Calculated properties

We ran r²SCAN on A15 V₃Pb (Pm-3n) and found that its average DOS within approximately ±0.2 eV of the Fermi level is 1.280 states/eV per atom.
We ran TPSS on HgSnSeTe (Ima2) (at 3 GPa) and found that its volume is 25.5 Å³/atom.
We ran LDA on GaN (R-3m) and found that its volume is 11.5 Å³/atom. Measurements on GaN (P63mc) find a volume of 11.52 Å³/atom (diffraction).
When diamond cubic Sn (under uniaxial strain of +1.6% in the [001] direction) is calculated with GFN1-xTB (tight binding), the volume is 34.5 Å³/atom. In experiments on unstrained Sn (Fd-3m), the volume is 34.19 Å³/atom (diffraction).
We ran MACE-MPA-0 (machine-learned potential) on CuAlCr2Te6 (R3) and found that its formation energy is -0.21 eV per atom.
When TaNbAsP (Pmm2) (+1.5% biaxial strain parallel to (001)) is calculated with PBEsol (remark: doubtful), the average DOS within approximately ±0.2 eV of the Fermi level is 0.103 states/eV per atom.
We ran PBE on NaYAsBr (R3m) (at 6 GPa) and found that its volume is 23.9 Å³/atom.
When Fe₂PtPd (Cmmm) (at a pressure of 8 GPa) is calculated with r²SCAN, the average DOS within approximately ±0.2 eV of the Fermi level is 0.559 states/eV per atom, the Fermi velocity averaged over the Fermi surface is 4.982 10⁵ m/s, the spin polarization around the Fermi energy is -48.62 % and the largest single-site spin moment (m_max) is 3.122 μB.
We ran PBE+D3(BJ) on VS₂ (P-3m1) and found that its lowest zone-center optical phonon frequency (negative if imaginary) is 257.1 cm⁻¹.
When h-BN (P63/mmc) (-1.6% uniaxial strain along [11-20]) is calculated with rev-vdW-DF2 (remark: without LO-TO splitting), the maximum zone-center phonon frequency (no LO-TO splitting) is 1390 cm⁻¹. Experimentally, unstrained BN (hexagonal, P63/mmc) has a highest zone-centre phonon of 1370 cm⁻¹ (Lorentz oscillator parameters from literature infrared data).
When CdHgSeTe (Pmm2) (+3.6% shear strain between [001] and [010]) is calculated with r²SCAN, the average nearest-neighbor distance is 2.720 Å, the minimum distance from Cd to its nearest neighbors is 2.681 Å and the distance from cadmium to the furthest atom in its first coordination sphere is 2.822 Å.
We ran PBE on tetragonal SrRuO₃ (I4/mcm) and found that its average DOS within approximately ±0.2 eV of the Fermi level is 0.466 states/eV per atom, its spin polarization around the Fermi energy is -25.87 % and its largest single-site spin moment (m_max) is 1.209 μB. Experiment gives SrRuO3 (Pnma) an ordered moment of 1.4 μB (for Ru, neutron powder diffraction).
When CrNbCN (R3m) is calculated with PET-OMat-S (machine-learned potential), the Hill shear modulus is 71.33 GPa, the isotropic Young's modulus in the Voigt–Reuss–Hill (VRH) scheme is 195.8 GPa, the c11 is 461.1 GPa, the c12 is 187.3 GPa, the c13 is 165.6 GPa and the c33 is 363.4 GPa.
We ran Tersoff (force field) on ordered Ge₀.₆₂₅Si₀.₃₇₅ (Cm) (-1.5% biaxial strain parallel to (001)) and found that its strain energy is 5.506 meV/atom and its mean in-plane normal stress in the tension-positive convention is -2.769 GPa.
When NbMoSe₄ (P-6m2) is calculated with GFN1-xTB (tight binding), the volume is 18.8 Å³/atom.
When MnFePtNi (Pmmm) is calculated with SCAN (remark: not the ground state; doubtful: it includes the strain energy of another functional's geometry), the formation energy is -0.33 eV per atom.